KVHBP2O9 (P-1): theory against experiment

Volume. Calculations give 11.47 Å³/atom with r2SCAN+U. In the lab it is 11.39 Å³/atom (295 K, diffraction).